Compound, Symmetry, Functional, Result, measured
scheelite-type ZnSrF4, -, DFT (r2SCAN), electronic permittivity by r2SCAN 2.22, -
tetragonal ZnP2, #98, r²SCAN+rVV10, "hole mass in the heaviest direction 0.36 mₑ; holes' distance to the next band at their edge 0.57 eV; electrons' least distance to the next band, among the states near their edge 1.54 eV; holes' least distance to the next band, among the states near their edge 0.43 eV; mean mass of the heavier carrier 0.30 mₑ", "ZnP2 (P21/c): hole mass = 4.27 m_e (along a, exciton reflectivity and transmission spectra)"
orthorhombic GaSnO4B, #62, DD-r²SCANH with spin-orbit coupling, excess of the least direct gap over the band gap by DD-r2SCANH 0.00 eV, -
cubic Al2FeLi, #225, DFT (r2SCAN), formation energy -0.2 eV/atom, -